First-principles data

monoclinic CuGaSSe (Cc)
functional: PET-OMat-S (machine-learned potential)
lowest zone-centre optic mode frequency (negative when imaginary): 67.29 cm^-1

hexagonal LaNi₃B₂ (P6/mmm)
functional: GGA-PBEsol
lowest zone-centre optic mode frequency (negative when imaginary): 124.1 cm^-1

Mg2AuAg (Fm-3m)
functional: PET-OMAD-S (machine-learned potential)
lowest zone-centre optic mode frequency (negative when imaginary): 76.20 cm^-1

monoclinic MgC₂ (C2/c)
functional: PET-OMAD-S+D3(BJ) (machine-learned potential)
lowest zone-centre optic mode frequency (negative when imaginary): 90.32 cm^-1

monoclinic SiGe₅N₈ (Pm), uniaxial strain ∥ [001]: -0.75%
functional: GGA-PBEsol
lowest zone-centre optic mode frequency (negative when imaginary): 106.4 cm^-1

beta-Ge₃N₄, initial symmetry P63/m
functional: GGA-PBE
lowest zone-centre optic mode frequency (negative when imaginary): 106.2 cm^-1
direction-averaged optical dielectric constant: 5.201
orientationally averaged refractive index in the long-wavelength limit: 2.280
expt.: Ge3N4 (Fd-3m): refractive index 2.4 (Brillouin scattering combined with laser ultrasonics)

TiNbAl6 (C2/m)
functional: PET-OMat-S (machine-learned potential)
lowest zone-centre optic mode frequency (negative when imaginary): 160.1 cm^-1

tetragonal ZrVSe₄ (P4/mmm)
functional: PET-OMat-S (machine-learned potential)
lowest zone-centre optic mode frequency (negative when imaginary): -46.75 cm^-1

tetragonal NiCuAl₂ (P4/mmm)
functional: GGA-PBEsol
lowest zone-centre optic mode frequency (negative when imaginary): 89.23 cm^-1

TaMoCo2 (Cmmm)
functional: PET-OMat-S (machine-learned potential)
lowest zone-centre optic mode frequency (negative when imaginary): 64.62 cm^-1

trigonal CdHgZnSe₃ (P3m1)
functional: PET-OMat-S+D3(BJ) (machine-learned potential)
lowest zone-centre optic mode frequency (negative when imaginary): 18.36 cm^-1

tetragonal HfZr₂SiO₈ (P-4m2)
functional: GGA-PBE
lowest zone-centre optic mode frequency (negative when imaginary): -227.3 cm^-1